First-principles data

Formula, Space group, System, Functional, Result, experiment
rhombohedral RbAuF6, "R-3, no. 148", "neutral F self-interstitial (F_i), 24-atom cell", GW (G0W0 from r2SCAN), calculated largest spacing between adjacent energy levels near the Fermi level 5.138 eV; calculated energy separation between the highest filled and lowest empty states 5.138 eV, -
trigonal Pt5S4Se6, "P-3m1, no. 164", "neutral Se-on-Pt antisite defect (Se_Pt) (site 1 of 3), 45-atom cell", r2SCAN+D3(BJ), calculated largest spacing between adjacent energy levels near the Fermi level 0.250 eV; calculated energy separation between the highest filled and lowest empty states 0.250 eV, -
KAg3ZrSe4, P-43m, -, ωB97X, calculated largest spacing between adjacent energy levels near the Fermi level 6.134 eV; calculated energy separation between the highest filled and lowest empty states 6.134 eV, -
monoclinic ZnAl2SnN4, "Pm, no. 6", -, optB88-vdW, calculated largest spacing between adjacent energy levels near the Fermi level 1.083 eV; calculated energy separation between the highest filled and lowest empty states 1.083 eV, -
Sb6STe8, -, sheet, HSEsol, calculated largest spacing between adjacent energy levels near the Fermi level 1.050 eV; calculated energy separation between the highest filled and lowest empty states 1.050 eV, -
orthorhombic WMoS2Se2, "Pmm2, no. 25", -, PBEsol, calculated largest spacing between adjacent energy levels near the Fermi level 0.676 eV; calculated energy separation between the highest filled and lowest empty states 0.676 eV, "WMoS2Se2 (alloy, P63/mmc): optical gap 1.74 eV (nanostructure, UV-Vis absorbance)"
rhombohedral RbK2Ag3Sb2, "R-3m, no. 166", "Zn substitutional on Ag (Zn_Ag), 1 in 12", r2SCAN, calculated largest spacing between adjacent energy levels near the Fermi level 1.368 eV; calculated energy separation between the highest filled and lowest empty states 0.000 eV, -
triclinic SrBiAsO5, "P-1, no. 2", "N substitutional on O (N_O) (site 5 of 5), 1 in 30", HSE06, calculated largest spacing between adjacent energy levels near the Fermi level 2.397 eV; calculated energy separation between the highest filled and lowest empty states 1.998 eV; net spin magnetisation per cell 1 μB; max. atomic spin moment ms 0.582 μB, -